Simulation summary

TiTa7 in P4/mmm by MS-PBEl → density of states within about 0.2 eV of the Fermi level 1.529 states/eV per atom
SiC in P3m1 by evGW@r2SCAN → theoretical band gap 2.76 eV [experimental value: SiC (6H, P63mc): band gap = 3.05 eV (298 K)]
FrHgCu₂S₂ in C2/m by hybrid DFT (HSE06) (remark: doubtful: it includes the strain energy of another functional's geometry) → energy of formation -0.41 eV per atom
PN₂Cl₅ in P1, under 1.5 GPa pressure by PBEsol+D3 → theoretical band gap 2.74 eV
Fe₃PtSi₄ in R3 by hybrid DFT (HSE06) → volume 11.6 Å³ per atom
SmCr₂Si₂ in I4/mmm by hybrid DFT (HSE06) (remark: doubtful: the run may have ended in a false, metastable or unconverged electronic or spin state) → net moment 1.11 μB per atom
HfTa2VO8 in C222 by DFT (PBEsol) → volume 12.8 Å³ per atom
As₂Sb₂Te₃ in R3̄m by rVV10 → lowest optical phonon at the zone centre (negative if imaginary) 41.75 cm⁻¹
Mg₂PbZnS₄ in P3m1 by PBEsol+D3(BJ) → mean electron mass 0.70 electron masses
NiAg2Cu5 in Pmmm by DFT-LDA → theoretical band gap 0.00 eV
Ag2UF6 in P-62m by DFT (PBEsol) → lowest optical phonon at the zone centre (negative if imaginary) 21.02 cm⁻¹
MoTaSeTe3 in P3m1 by rVV10 → net moment 0.05 μB per atom
AgHS in Aem2 by rSCAN → mean electron mass 0.49 electron masses
InCl₃, nanosheet, at the lattice parameters of InBr₃ by DFT (r2SCAN) → theoretical band gap 4.08 eV
Rb₃Cs₃Cd₆AsP₅ in P31m, -2.25% strain along [11̄00], no Poisson relaxation by DFT (r2SCAN) → theoretical smallest direct gap 0.541 eV
CsCdCoH₆ in P312, under 3 GPa pressure by hybrid DFT (HSE06) → change in volume -7.894 %
InAlSb2 in P3m1 by SCAN → mean electron mass 0.05 electron masses
InGaSb₂ in R3̄m by DFT (r2SCAN) → density of states within about 0.2 eV of the Fermi level 0.566 states/eV per atom, mean Fermi velocity 8.913 10⁵ m/s
In₄P₃As in R3m by GFN1-xTB (tight binding) → volume 26.9 Å³ per atom
Bi₂O₂Se in I4/mmm, under +0.75% shear between [001] and [100] by LDA (VWN) → mean electron mass 0.16 electron masses [experimental value: unstrained Bi2O2Se (tetragonal anti-ThCr2Si2 type, I4/mmm): electron mass = 0.17 m_e (single crystal, in the basal plane, Shubnikov-de Haas)]
CdPt₂Al in P4/mmm by MS-PBEl → energy of formation -0.78 eV per atom
CrNi₆Sb in P4/mmm by r2SCAN-L → net moment 0.33 μB per atom
Nb2Mn in I4/mmm by HSEsol+SOC → theoretical band gap 0.00 eV
La2ScAlO6 in I4/m by DFT (PBEsol) → theoretical smallest direct gap 3.451 eV
Nb₃Ni₄ in I4/mmm, biaxially strained by -1.5% in the (110) plane by DFT (PBEsol) → density of states within about 0.2 eV of the Fermi level 0.697 states/eV per atom, energy relative to the unstrained cell 8.080 meV/atom, mean in-plane stress, positive in tension -5.966 GPa
YZrTiNi₉ in R3m, biaxially strained by +2% in the (0001) plane by r2SCAN+SOC → volume 13.3 Å³ per atom
Ag₂Rh₅ in I4/mmm by r2SCAN+rVV10 → volume 14.5 Å³ per atom
MnCo2PtNi4 in P4/mmm by DFT (r2SCAN) → energy of formation -0.10 eV per atom
LiBa2AgAs2 in P-6m2 by N12 → elastic Debye temperature 251.9 K
Li₂MgI₄ in Cmmm by DFT-LDA (remark: doubtful) → hole mass (harmonic mean over directions) 0.584 m_e
CoAg₈ in I4/mmm by PET-OMat-S (machine-learned potential) → shear modulus (Hill average) 22.54 GPa, Young's modulus (Hill average) 62.44 GPa, elastic constant C11 129.6 GPa, elastic constant C12 57.94 GPa, elastic constant C13 83.68 GPa, elastic constant C33 105.1 GPa
Sc2IrAgAl4 in Amm2, -1.5% biaxial strain in the (010) plane, other dimensions held by MACE-MPA-0 (machine-learned potential) → energy relative to the unstrained cell 6.035 meV/atom, mean in-plane stress, positive in tension -3.789 GPa